How well do first-principles methods describe K2NiSe2O6 (R-3m)?

Lattice constant c: calculated: PBE+U 18.81 Å | experiment: 18.472 Å
Lattice constant a: calculated: PBE+U 5.574 Å | experiment: 5.487 Å